Q: What does PBE0 give for monoclinic Ca₂InNbO₆ in P2₁/c?
A: The formation energy is -2.73 eV/atom.

When CaF2 (Fm-3m) is measured, the highest zone-centre phonon is 320 cm⁻¹ (fluorite, Raman spectroscopy).
Q: What does r2SCANh give for cubic CaF₂ in Fm3̄m (remark: without LO-TO splitting)?
A: The highest zone-center phonon is 330 cm-1.